Simulation summary

Crystal, Space group, measured, Method, Result
Ba3Pd2Zn2, Immm, -, r2SCAN, resistivity ρ_a at room temperature 46 μΩ-cm; ρ_b(300 K) 53 μΩ-cm; ρ_c(300 K) 83 μΩ-cm
LaScNi2Si2, #164, -, r2SCAN, resistivity ρ_a at room temperature 29 μΩ-cm; ρ_c(300 K) 42 μΩ-cm
Hf2Pd, #139, -, r2SCAN, resistivity ρ_a at room temperature 16 μΩ-cm; ρ_c(300 K) 19 μΩ-cm
MgNi2-type NbZn2, -, -, r2SCAN, resistivity ρ_a at room temperature 36 μΩ-cm; ρ_c(300 K) 37 μΩ-cm
Ba3Ge5, #63, -, r2SCAN, resistivity ρ_a at room temperature 130 μΩ-cm; ρ_b(300 K) 130 μΩ-cm; ρ_c(300 K) 110 μΩ-cm
BaNi2Ga, #166, -, r2SCAN, resistivity ρ_a at room temperature 17 μΩ-cm; ρ_c(300 K) 95 μΩ-cm
MnCu4In, #186, -, PBEsol, resistivity ρ_a at room temperature 16 μΩ-cm; ρ_c(300 K) 26 μΩ-cm
BaSn3, #194, "resistivity 200 μΩ cm (single crystal, 300 K, four-probe)", PBEsol+SOC, resistivity ρ_a at room temperature 86 μΩ-cm; ρ_c(300 K) 16 μΩ-cm
Ti2AlC, #166, "Ti2AlC (MAX phase): resistivity 36 μΩ cm (300 K, residual resistivity ratio 4.9); Ti2AlC (P63/mmc): resistivity 39 μΩ cm (300 K)", r2SCAN, resistivity ρ_a at room temperature 11 μΩ-cm; ρ_c(300 K) 51 μΩ-cm
WMn2B4, #71, -, PBEsol, resistivity ρ_a at room temperature 11 μΩ-cm; ρ_b(300 K) 10 μΩ-cm; ρ_c(300 K) 18 μΩ-cm
Y2RhIrAl, Imm2, -, r2SCAN, resistivity ρ_a at room temperature 21 μΩ-cm; ρ_b(300 K) 67 μΩ-cm; ρ_c(300 K) 89 μΩ-cm
Nb2W3Mo2, R-3m, -, PBEsol+SOC, resistivity ρ_a at room temperature 5.3 μΩ-cm; ρ_c(300 K) 6.2 μΩ-cm
ScRhSi, #62, -, r2SCAN, resistivity ρ_a at room temperature 73 μΩ-cm; ρ_b(300 K) 31 μΩ-cm; ρ_c(300 K) 48 μΩ-cm
CrCoGe, #194, -, PBEsol, resistivity ρ_a at room temperature 44 μΩ-cm; ρ_c(300 K) 58 μΩ-cm
C14 ZrAl2, #194, -, r2SCAN, resistivity ρ_a at room temperature 41 μΩ-cm; ρ_c(300 K) 28 μΩ-cm
SrHg3, #194, -, r2SCAN, resistivity ρ_a at room temperature 47 μΩ-cm; ρ_c(300 K) 31 μΩ-cm
alpha-Zr5Si4, -, -, r2SCAN, resistivity ρ_a at room temperature 67 μΩ-cm; ρ_c(300 K) 150 μΩ-cm
Mg2Rh4GaSn, #123, -, PBEsol+SOC, resistivity ρ_a at room temperature 4.2 μΩ-cm; ρ_c(300 K) 4.3 μΩ-cm
In4Sb3Se, #121, -, PBEsol+SOC, resistivity ρ_a at room temperature 46 μΩ-cm; ρ_c(300 K) 76 μΩ-cm
Ti2NbSi2, P4/mbm, -, r2SCAN, resistivity ρ_a at room temperature 22 μΩ-cm; ρ_c(300 K) 15 μΩ-cm
silver subfluoride (Ag2F), -, "resistivity 90.9 μΩ cm (in the basal plane, 295 K, conductivity, along metallic layers)", r2SCAN, resistivity ρ_a at room temperature 11 μΩ-cm; ρ_c(300 K) 80 μΩ-cm
Hf4Al3, #191, -, r2SCAN, resistivity ρ_a at room temperature 31 μΩ-cm; ρ_c(300 K) 13 μΩ-cm
SrAu4Cd2, #139, -, PBEsol+SOC, resistivity ρ_a at room temperature 12 μΩ-cm; ρ_c(300 K) 17 μΩ-cm
LaAu2, #191, -, r2SCAN, resistivity ρ_a at room temperature 29 μΩ-cm; ρ_c(300 K) 40 μΩ-cm
Ru2B3, #194, -, r2SCAN, resistivity ρ_a at room temperature 4.3 μΩ-cm; ρ_c(300 K) 8.3 μΩ-cm
Ni2MnGa, I4/mmm, "Ni2MnGa (phase not stated): resistivity 80 μΩ cm (magnetic shape memory material, martensitic state), resistivity 70 μΩ cm (single crystal, commercial magnetic shape memory alloy, nominal composition)", PBEsol, resistivity ρ_a at room temperature 8.2 μΩ-cm; ρ_c(300 K) 6.2 μΩ-cm
Hf2PdSb3, #115, -, PBEsol+SOC, resistivity ρ_a at room temperature 31 μΩ-cm; ρ_c(300 K) 190 μΩ-cm
CaIrSi3, #107, -, r2SCAN, resistivity ρ_a at room temperature 36 μΩ-cm; ρ_c(300 K) 28 μΩ-cm
TaNb2Sn, #131, -, r2SCAN, resistivity ρ_a at room temperature 130 μΩ-cm; ρ_c(300 K) 120 μΩ-cm
Sc5Sb4Te, #87, -, r2SCAN, resistivity ρ_a at room temperature 20 μΩ-cm; ρ_c(300 K) 20 μΩ-cm
La2CuSb4, #115, -, PBEsol+SOC, resistivity ρ_a at room temperature 18 μΩ-cm; ρ_c(300 K) 160 μΩ-cm
LaSn2, Cmmm, -, r2SCAN, resistivity ρ_a at room temperature 29 μΩ-cm; ρ_b(300 K) 56 μΩ-cm; ρ_c(300 K) 38 μΩ-cm